DFT results

Within r2SCAN, Ga<sub>2</sub>IrO<sub>6</sub> (#58) is found to have a highest magnetic moment on any atom of 0.39 Bohr magnetons, a μ_0M_s of 0.00 T, a magnitude of the spin polarization at the Fermi level of 0.00 % and an E(lowest non-FM order) − E(FM) of -18 meV per magnetic atom.
Within r2SCAN, the (10-1) surface of HfTa3N6 (P21/m) is found to have a surface energy of 1.47 J/m².
Within r2SCAN, BaSrZrTi<sub>2</sub>O<sub>8</sub> (#5) is found to have a formation energy from the elements of -3.44 eV/atom.
Within r2SCAN, the (112) surface plane of Li<sub>2</sub>HgGaAlS<sub>5</sub> (#5) is found to have a surface energy of 0.54 J/m².
Within r2SCAN, the (112) surface of Ti2Fe4BeAl (P4/mmm) is found to have a surface energy of 1.92 J/m².
Within DD-RSH-CAM with spin-orbit coupling, Tl<sub>3</sub>BiI<sub>6</sub> (#14) is found to have a calculated band gap of 2.62 eV.
Within r2SCAN, CuNiTe2 (P-3m1) is found to have a formation energy from the elements of -0.07 eV/atom.
Within r2SCAN, Ge<sub>2</sub>SiO<sub>6</sub> (#136) is found to have an electron effective mass for density of states calculations of 0.34 m0, a hole density-of-states effective mass of 1.35 m0, a minimum interband spacing to the next-higher band over near-edge electron states of 2.03 eV, a minimum directional electron effective mass of 0.30 m0, a heaviest principal electron mass of 0.37 m0 and a splitting between the spin-up and spin-down conduction band minima of 0.00 eV.
Ca<sub>3</sub>SiO<sub>5</sub> (#130) was studied in PBEsol ΔSCF, scaled to measurement, where its estimated position of the lowest-energy 4f–5d absorption of trivalent cerium equals 3.11 eV.
Within r2SCAN, Ag<sub>7</sub>NiAl<sub>8</sub>Te<sub>15</sub>I (#1) is found to have a formation energy from the elements of -0.38 eV/atom.
Hf<sub>2</sub>BSb (#194) was studied in r2SCAN, where its volume equals 18.4 Å3/atom.
Within r²SCAN+U+rVV10, Fe<sub>3</sub>O<sub>4</sub> (#166) is found to have a volume of 11.2 Å3/atom. Experiment gives Fe3O4 (Fd-3m) a volume of 10.57 Å³/atom (diffraction).
Te-site As in ordered Cd<sub>0.5</sub>Zn<sub>0.5</sub>Te (#160) was studied in the study of a defect (r²SCAN, against HSE06's band edges), where its ΔH<sub>f</sub> of the defect at E<sub>F</sub> = E<sub>VBM</sub> + E<sub>g</sub>/2 in its most favorable growth limit equals 0.31 eV.
The (11-2) surface plane of Sr<sub>3</sub>La(CN<sub>2</sub>)<sub>2</sub>F<sub>5</sub> (#8) was studied in r2SCAN (remark: may be polar), where its surface energy equals 1.01 J/m².
Within HSEsol, Cu<sub>12</sub>Cd<sub>6</sub>Ge<sub>5</sub>PoTe<sub>24</sub> (#5) is found to have a calculated band gap of 0.58 eV.
The (010) surface of Mo2NiRu (Pmmn) (no spin) was studied in r2SCAN, where its work function φ equals 4.71 eV.